Q: What does PET-OMat-S (machine-learned potential) give for ZnAl2S4 (P-42m)?
A: The volume is 21 Å³ per atom.
When ZnAl2S4 (Fd-3m) is measured, the volume is 17.88 Å³/atom (diffraction).

Task: estimate the SCAN result for LaRh₂P₂ (I4/mmm).
Answer: volume 18 Å³ per atom

Task: estimate the SCAN result for MnSi₂ (manganese disilicide) (Fm3̄m).
Answer: volume 14 Å³ per atom

Q: What does PBEsol give for Sr3Al2As4 (C2/c)?
A: The volume is 26 Å³ per atom.

Task: estimate the PET-OMAD-S (machine-learned potential) result for TaCr2 (Fd-3m) (+1% uniaxial strain along [111]).
Answer: volume 13 Å³ per atom
Experimentally, unstrained TaCr2 (P63/mmc) has a volume of 14.11 Å³/atom (diffraction).

Q: What does r2SCAN give for PdPt₅Ag₂ (Immm) (+0.8% strain applied along the [001] axis)?
A: The volume is 16 Å³ per atom.

Task: estimate the HSE06 result for Ti2AlN (P63/mmc) (-1% biaxial strain in the (0001) plane).
Answer: volume 13 Å³ per atom

Task: estimate the r2SCAN result for Ga4SbAsBi2 (I-4).
Answer: volume 29 Å³ per atom